Simulation summary

BN (P-6m2); rev-vdW-DF2; lowest Γ-point phonon frequency excluding acoustic modes (imaginary reported as negative) 50.91 1/cm
FeIrMn2 (Fm-3m), +1% uniaxial strain along [001], other dimensions held; PBE; calculated band gap 0.0 eV
BaO6SrZr2 (Fm-3m, cubic); r²SCAN; lowest Γ-point phonon frequency excluding acoustic modes (imaginary reported as negative) -138.1 1/cm
MgGeN2 (R3m), +1.5% biaxial strain in the (0001) plane, other dimensions held; MACE-MPA-0 (machine-learned potential); energy difference ΔE with respect to the unstrained lattice 5.354 meV atom⁻¹; mean biaxial stress (tension positive) 4.430 GPa
AgCu3Ni2Sn2 (Amm2), +3% biaxial strain in the (010) plane, other dimensions held; PBE; avg. NN distance r_NN 2.684 angstrom; distance from tin to the closest atom in its first coordination shell 2.717 angstrom; maximum first-shell Sn–neighbour separation r_max 2.955 angstrom
Mg5STe4 (R3m, rhombohedral); MACE-MPA-0 (machine-learned potential) (remark: without LO-TO splitting); highest optical phonon frequency at Γ 342 1/cm
WMoSe4 (P-6m2), +1.2% shear strain between [1-100] and [11-20]; GW (G0W0@PBEsol); calculated minimum direct band gap 1.764 eV [expt.: unstrained WMoSe4 (alloy, P63/mmc): smallest direct gap = 1.6 eV (80 K, reflectance)]
Sr2CeSnO6 (P4/mmm), at 6 GPa; PBEsol; a-axis length 5.884 angstrom; lattice parameter c 4.188 angstrom; ρ_calc 6.071 g/cm³; avg. NN distance r_NN 2.217 angstrom; distance from tin to the closest atom in its first coordination shell 2.000 angstrom; maximum first-shell Sn–neighbour separation r_max 2.094 angstrom
Ga2InMn3Ni6 (P-3m1, trigonal), +2.4% (0001) biaxial strain, out-of-plane dimension fixed; PBE; net magnetization 1.0 μ_B/atom
Br2Ni (R-3m, rhombohedral); r²SCAN; max. atomic spin moment m_s 1.489 Bohr magnetons [expt.: ordered moment = 2 μB (for Ni)]
ClLiO6Pt (P312, trigonal), lattice parameters set to LiNiO6Cl values; RPBE; calculated band gap 1.0 eV
AlGaInO6Sc (R3, rhombohedral); MACE-MPA-0 (machine-learned potential); polycrystalline shear modulus in the Voigt-Reuss-Hill approximation 83.10 GPa; Hill-averaged Young's modulus 216.5 GPa; second-order elastic constant C11 314.5 GPa; second-order elastic constant C12 142.7 GPa; second-order elastic constant C13 111.0 GPa; second-order elastic constant C33 293.1 GPa
C2SiZr (P3m1, trigonal); PET-MAD-S 1.6 (machine-learned potential); second-order elastic constant C44 33.10 GPa; Voigt-Reuss-Hill Poisson ratio ν_VRH 0.313
Fe2ReSi (Fm-3m, cubic); PBE; D(E) averaged from about 0.2 eV below to about 0.2 eV above E_F 0.697 states/eV per atom; mean magnitude of the group velocity on the Fermi surface 3.008 10⁵ m/s; spin polarisation in the vicinity of the Fermi level 66.36 %; max. atomic spin moment m_s 1.250 Bohr magnetons
Ge3N8Si3 (R3, rhombohedral), -0.5% (0001) biaxial strain; PBE; average electron effective mass 0.34 m0
ScBP2 (P3m1); LDA; D(E) averaged from about 0.4 eV below to about 0.4 eV above E_F 0.420 states/eV per atom
rock salt AgCl (Fm-3m, cubic); r2SCAN+D3(BJ) (remark: without LO-TO splitting); highest optical phonon frequency at Γ 129 1/cm [expt.: highest zone-centre phonon = 105 cm⁻¹ (290 K, far-infrared reflection)]
AlAs4BIn2 (P3m1, trigonal); GFN1-xTB (tight binding) (remark: without LO-TO splitting); highest optical phonon frequency at Γ 601 1/cm
Mo3Ru12W (Pmm2, orthorhombic); PET-OMat-S (machine-learned potential); lowest Γ-point phonon frequency excluding acoustic modes (imaginary reported as negative) 84.20 1/cm
LaZn3PAs2 (P-6m2); PET-MAD-S 1.6 (machine-learned potential) (remark: without LO-TO splitting); highest optical phonon frequency at Γ 367 1/cm
Zn3Zr (I4/mmm, tetragonal); LDA; cell volume per atom 15 Å³/atom
quartz (O2Si) (P3121, trigonal), +2.4% (0001) biaxial strain; HSE06@PBE; calculated band gap 7.5 eV [expt.: O2Si (P3221): optical gap = 8.5 eV (the onset of absorption, not the exciton's peak, at 80 K, by optical absorption, on a single crystal)]
AuO2Rb (Cmcm, orthorhombic), +1.6% (001) biaxial strain; revPBE; cell volume per atom 25 Å³/atom [expt.: unstrained AuO2Rb (Cmcm): volume = 20.89 Å³/atom (diffraction)]
LaNaO6Ti2 (Fm-3m, cubic), pressurized to 6 GPa; PBEsol; cell volume per atom 11 Å³/atom
AuGaSSe (Cm, monoclinic), +0.5% (001) biaxial strain; r2SCAN+D3(BJ); a-axis length 10.22 angstrom; b lattice parameter 4.365 angstrom; lattice parameter c 4.027 angstrom; ρ_calc 7.013 g/cm³; avg. NN distance r_NN 2.388 angstrom; distance from gallium to the closest atom in its first coordination shell 2.332 angstrom
Al3BN6Sc2 (Cm, monoclinic); PET-OMAD-S+D3(BJ) (machine-learned potential); cell volume per atom 10 Å³/atom
CdSe2Zn (P-3m1, trigonal), lattice parameters set to CdZnTe2 values; rev-vdW-DF2; m_h* (harmonic average over directions) 1.387 m0
Hf2Zr2Se4Te3S, sheet, +2% uniaxial strain along a shortest lattice vector; PBE; energy difference ΔE with respect to the unstrained lattice 2.341 meV atom⁻¹; uniaxial membrane stress (negative in compression) 0.917 N/m
SrHfO3 (P4/mbm), -4.5% biaxial strain in the (110) plane, other dimensions held; PBEsol (remark: doubtful); energy difference ΔE with respect to the unstrained lattice 85.69 meV atom⁻¹
BeMgO2 (P3m1, trigonal), [1-100] axis strained uniaxially by +1.5%; PBEsol (remark: without LO-TO splitting); highest optical phonon frequency at Γ 842 1/cm
rock-salt CdTe (Fm-3m), -0.75% uniaxial strain along [110]; LDA; D(E) averaged from about 0.2 eV below to about 0.2 eV above E_F 0.473 states/eV per atom; mean magnitude of the group velocity on the Fermi surface 5.705 10⁵ m/s
HfTe4W, atomically thin sheet, lattice parameters set to WMoTe4 values; PBE; avg. NN distance r_NN 2.775 angstrom; out-of-plane distance between the outermost atoms 4.045 angstrom; average distance from the Hf site to its 6 nearest neighbors 2.860 angstrom